Simulation summary

Within MACE-MPA-0 (machine-learned potential), pyrochlore indium digermanate is found to have a cell volume per atom of 10.9 Å³ per atom. Measurements on In2Ge2O7 (C2/m) find a volume of 12.73 Å³/atom (300 K, diffraction).

Within DFT-r2SCAN, BiCa4ITe2 (I4/mmm, no. 139) is found to have a directionally averaged hole effective mass (harmonic mean) of 0.460 m_0.

Ca2HfSb4V (P2/m, no. 10) (at the lattice parameters of Ca2HfZrSb4) was studied in DFT-r2SCAN, where its lowest ω_opt(Γ) (< 0 if imaginary) equals 57.46 1/cm.

ordered ScSe0.5S0.5 (R-3m, no. 166) was studied in DFT-PBEsol, where its lowest ω_opt(Γ) (< 0 if imaginary) equals 171.4 1/cm, its basal-plane resistivity due to electron-phonon scattering at 300 K equals 28.55 μΩ·cm, its phonon-induced electrical resistivity in the c direction at 300 K equals 69.78 μΩ·cm, its λ_ep equals 0.432 and its electron mean free path at 300 K equals 4.692 nm.

AlMgY2 (Fm-3m, no. 225) was studied in DFT-HSE06, where its density of states within about 0.2 eV of the Fermi energy equals 0.416 states/eV per atom and its mean magnitude of the group velocity on the Fermi surface equals 5.069 10⁵ m/s.

Ba2LaO6Ta (R-3, no. 148) was studied in DFT-r2SCAN, where its ε(0) equals 44.7. Measurements on Ba(La0.5Ta0.5)O3 (alloy) find a static permittivity of 37 (ceramic, microwave frequency).

Within DFT-HSE06, Sc4InB2S (P-6m2) is found to have a calculated band gap E_g of 0.00 eV.

HfS2 (Fd-3m) was studied in r2SCAN+D3(BJ), where its lowest ω_opt(Γ) (< 0 if imaginary) equals 52.14 1/cm, its mean κ_lat (T = 300 K) equals 5.507 W/m·K and its isotopically pure lattice thermal conductivity κ_pure at 300 K, averaged over x, y and z equals 5.529 W/m·K.

GaInS4Zn (I-4, no. 82) was studied in MACE-MPA-0 (machine-learned potential), where its formation enthalpy equals -0.69 eV/atom.

Within MS-PBEl, aluminium (Al) (Cmcm, no. 63) is found to have a calculated band gap E_g of 0.00 eV. In the lab, Al (phase not stated) shows a band gap of 0 eV (a metal, no gap).

Within r2SCAN+SOC, LaYPd2 (Fm-3m) (on the lattice of LaYAg2) is found to have a calculated band gap E_g of 0.00 eV.

Within optB88-vdW, ordered Cs0.5K0.5H (R3m, no. 160) is found to have a formation enthalpy of -0.29 eV/atom.

AlCo5Ta2 (C222, no. 21) (-1.2% [100] uniaxial strain) was studied in EAM (force field), where its lowest ω_opt(Γ) (< 0 if imaginary) equals 68.98 1/cm.

CaHfP (P4/nmm, no. 129) was studied in OFR2, where its cell volume per atom equals 21.2 Å³ per atom.

AsBaBeH (P3m1, no. 156) was studied in PBEsol on HSE06 bands + spin-orbit coupling (remark: doubtful), where its isotropically averaged hole mobility (T = 300 K) equals 64.10 cm²/Vs and its mobility of holes parallel to the basal plane at T = 300 K equals 83.03 cm²/Vs.

Within DFT-r2SCAN, N3Ta2V (R32, no. 155) is found to have a cell volume per atom of 10.1 Å³ per atom.

AgCl3Na2 (Immm, no. 71) (ε_biax = -2% in the (001) plane) was studied in PET-OMat-S+D3(BJ) (machine-learned potential), where its lowest ω_opt(Γ) (< 0 if imaginary) equals 58.10 1/cm.

Within N12, Ge2Sn4Se5Te (P3m1) (-1.5% biaxial strain in the (11-20) plane) is found to have an elastic strain energy of 2.948 meV per atom and an average in-plane stress (tensile positive) of -1.075 GPa.

Al7AuCa2 (P4mm, no. 99) was studied in PET-OMAD-S (machine-learned potential), where its G_Hill equals 30.90 GPa, its Hill-averaged Young's modulus equals 79.83 GPa, its elastic modulus C11 equals 90.21 GPa, its elastic modulus C12 equals 45.96 GPa, its elastic modulus C13 equals 45.34 GPa and its elastic modulus C33 equals 127.6 GPa.

Within DFT-r2SCAN, BaCuSn (P4/nmm, no. 129) (at the lattice parameters of CaCuSn) is found to have a Drude ħω_p (rms average over x, y and z) of 3.543 eV, a basal-plane Drude plasma energy ħω_p of 4.182 eV, a Drude plasma energy ħω_p along the c axis of 1.640 eV, a direction-averaged ρλ of 19.12 10⁻¹⁶ Ω m², a bulk resistivity × MFP, basal plane of 14.13 10⁻¹⁶ Ω m² and a ρ_0λ along c of 65.29 10⁻¹⁶ Ω m².

As2BeMgP2Sn2 (P1, no. 1) (ε_biax = +3% in the (001) plane) was studied in DFT-HSE06, where its calculated band gap E_g equals 1.31 eV.

Within DFT-r2SCAN, Al5GaN5P (R3, no. 146) is found to have a calculated minimum direct energy gap of 2.729 eV.

paramontroseite vanadium(IV) oxide was studied in DFT-r2SCAN, where its cell volume per atom equals 10.5 Å³ per atom. Experimentally, it has a volume of 11.21 Å³/atom (diffraction).

ordered AlAs0.4P0.6 (R3m, no. 160) was studied in DFT-HSE06, where its calculated minimum direct energy gap equals 3.045 eV.